Pb8Ti7VO24 [Pm-3m], species: O2; HSE06 hybrid DFT; energy liberated on incorporation of O2 1.10 eV per molecule; first-step gravimetric O2 capacity 1.2 %
ZrCuGe2 [P4/nmm]; r2SCAN meta-GGA; ρ 7.55 g/cm^3; decomposition energy (negative if stable) -15 meV atom⁻¹; E_coh 4.84 eV per atom; total density of states (TDOS) at EF 0.40 per eV per atom
ReNi [Pm-3m]; r2SCAN meta-GGA; root-mean-square Fermi speed ⟨v_F²⟩^(1/2) 4.05 10⁵ m/s; plasma frequency ωp along a 7.08 eV; plasma frequency along the b axis 7.08 eV; ωp,c 7.08 eV
Cu2GeTe3 [Imm2], (010) surface plane, slab: large; BEEF-vdW, on RPBE's structures; BEEF-vdW hydrogen adsorption energy E_ads 0.56 eV
Sr2Rh3Ge5 [Ibam]; r2SCAN meta-GGA; ΔHf -0.7 eV per atom
HfNb5C6 [C2/m], neutral Va_C center; r2SCAN meta-GGA; net moment change per monovacancy (ΔM_vac) 0.00 μB
YGaN2 [Pmc21]; r2SCAN meta-GGA; magnetization M 0.0 μB per atom
ZrBi [P63/mmc], (10-10) surface plane; r2SCAN meta-GGA (remark: perhaps lowered by a distortion); γ_surf 0.8 J m-2
SrLa3MgAlO8 [Amm2]; PBE0; Eg (PBE0) 4.91 eV
Sc6GeS3 [P21/m]; r2SCAN meta-GGA; E_surf for the lowest-energy termination of the most easily formed face 1.04 J m-2
Ta3Ga2 [P4/mbm], (100) surface; r2SCAN meta-GGA; γ_surf 2.6 J m-2
chalcopyrite CuAlTe2; r2SCAN+rVV10; V/N 27 Å³ per atom
SrAg8Al4 [I4/mmm], neutral Va_Al center; r2SCAN meta-GGA; net moment change per monovacancy (ΔM_vac) 0.00 μB
half-Heusler MgNiBi [F-43m], (111) surface, no spin; r2SCAN meta-GGA; γ_surf 0.9 J m-2
BiCuO2 [P21/m]; an optimally tuned hybrid with spin-orbit coupling; calculated energy gap 2.0 eV
V6CrSi [Pm-3], (201) surface plane; r2SCAN meta-GGA; γ_surf 2.8 J m-2
BaAu2SnS4 [C2221]; r2SCAN meta-GGA; magnetization M 0.0 μB per atom
Hf3AsN [Cmcm]; r2SCAN meta-GGA; elastic shear modulus 104 GPa; Young's modulus E 262 GPa
Pd4Cu5Sb [P-1]; r2SCAN meta-GGA; ρ 10.37 g/cm^3; decomposition energy (negative if stable) 44 meV atom⁻¹; E_coh 4.02 eV per atom; total density of states (TDOS) at EF 0.28 per eV per atom
Na2Ta4O11 [R-3c]; r2SCAN meta-GGA; bulk modulus K 166 GPa
Sc2InSe4 [Cmcm]; r2SCAN+rVV10; ΔHf -1.5 eV per atom
CdGa4Sb4S [R3m], (11-23) surface plane; r2SCAN+rVV10; γ_surf 0.8 J m-2
CeCo2GeC [Cmcm]; r2SCAN meta-GGA; ΔHf -0.4 eV per atom
Mn2Ge3O8 [C2/m], (111) surface; r2SCAN meta-GGA; γ_surf 1.0 J m-2
Ba2ZnV2O8 [P21/c]; r2SCAN meta-GGA; ρ 4.79 g/cm^3; decomposition energy (negative if stable) -6 meV atom⁻¹; E_coh 5.73 eV per atom
Rb2TaNiS4 [C2/c]; r2SCAN+rVV10; V/N 27 Å³ per atom
Zn2GeS4 [I-4]; r2SCAN meta-GGA; calculated energy gap 2.4 eV
CuTaO3 [C2/m]; HSEsol; calculated energy gap 2.9 eV; vs experiment: CuTaO3 (R-3c): band gap 2.23 eV (powder, diffuse reflectance)
SiTe2 [Fdd2], (110) surface plane; band alignment in G0W0 (on r2SCAN's bands); ionization energy (G0W0) 6.20 eV; EA (G0W0) 4.06 eV; conduction-band margin for H₂ generation at pH 7 from one-shot GW -0.04 eV; G0W0 driving force for oxygen evolution at pH 7 0.95 eV; limiting overpotential available for splitting neutral water at the most stable facet from one-shot GW -0.04 eV
ZrGeTe4 [Cmc21]; r2SCAN+D4; magnetization M 0.0 μB per atom
LiCd2GaTe4 [I-4]; HSE06 hybrid DFT; calculated energy gap 1.9 eV
NdBi2TiNbO9 [P21]; r2SCAN meta-GGA; ΔHf -2.7 eV per atom